Calculated properties

## barium hexaboride in Pm3̄m, #221, (1 0 0) surface, outermost layer Ba, subsurface B
r2SCAN results
work function: 2.23 eV
lab value: work function = 3.4 eV ((100) face, 300 K, field-emission retarding potential)

## Ga₂CuNb in P4/mmm, #123, (0 0 1) surface, outermost layer NbCu, subsurface 2 Ga
r2SCAN results
work function: 4.16 eV

## 3C-silicon carbide in F4̄3m, #216, Fe(Si) center, in the growth environment that most promotes this defect
r²SCAN with HSE06 band edges results
formation energy with Fermi level at valence band top (charge +2): 1.81 eV
formation energy with Fermi level at valence band top (charge +1): 2.24 eV
formation energy with Fermi level at valence band top (charge 0): 3.25 eV
formation energy with Fermi level at valence band top (charge -1): 4.80 eV
formation energy with Fermi level at valence band top (charge -2): 8.01 eV

## RhPSe in P2₁3, #198, V(Se) center, in the growth environment that most promotes this defect
r²SCAN with HSE06 band edges results
remark: further charges may be stable
formation energy with Fermi level in mid gap: 3.02 eV